Computed values

Q: What does r2SCAN meta-GGA give for the (0001) facet of Nb$_2$Co$_3$Ge (#194)?
A: The surface energy γ is 2.3 J m-2.

Task: estimate the r2SCAN meta-GGA result for Li7Co8GaC32O32 (R3m).
Answer: density 1.78 g/cm³ and cohesion energy 5.63 eV/atom

Q: What does r2SCAN meta-GGA give for Sr$_2$RhH$_6$ (#225)?
A: The E$_{form}$ is -0.7 eV/atom.

Task: estimate the r2SCAN meta-GGA result for BaTi$_2$As$_2$O (#123).
Answer: density 5.48 g/cm³, signed distance to the hull of all other phases (positive above) -32 meV atom⁻¹, cohesion energy 5.14 eV/atom and N(E$_F$) 0.22 per eV per atom

Q: What does HSE06 hybrid DFT give for La$_4$Ti$_3$O$_{12}$ (#2)?
A: The calculated minimum direct band gap is 4.52 eV.
Measurements on La4Ti3O12 (R-3) find an optical gap of 3.9 eV (at an unstated temperature, from a diffuse-reflectance Tauc plot, on a powder).

Q: What does r2SCAN meta-GGA give for CrReO$_6$ (#225)?
A: The E$_{form}$ is -1.6 eV/atom.

Q: What does HSE06 hybrid DFT give for BaCaAu$_4$O$_8$ (#82)?
A: The calculated minimum direct band gap is 3.27 eV, the calculated SOC-corrected band gap is 3.13 eV, the density is 9.16 g/cm³ and the signed distance to the hull of all other phases (positive above) is 15 meV atom⁻¹.

Task: estimate the HSE06 hybrid DFT result for NaFe$_2$(AsO$_4$)(SO$_4$)$_2$ (#2).
Answer: calculated minimum direct band gap 3.84 eV and calculated SOC-corrected band gap 3.80 eV

Q: What does r2SCAN meta-GGA give for Ca$_7$Ge$_9$O$_{24}$ (#1)?
A: The net spin moment is 0.0 μB/atom.

Q: What does r2SCAN meta-GGA give for the (0001) facet of V$_3$AuC$_2$ (#164)?
A: The surface energy γ is 1.0 J m-2.

Q: What does HSE06 hybrid DFT give for Sr$_3$LuScO$_6$ (#5)?
A: The calculated minimum direct band gap is 5.41 eV and the calculated SOC-corrected band gap is 5.18 eV.

Q: What does RPBE give for the (100) facet of Sc$_3$ZrP$_4$ (#221) (slab: large)?
A: The RPBE-calculated oxygen adsorption energy ΔE_O* is 0.39 eV.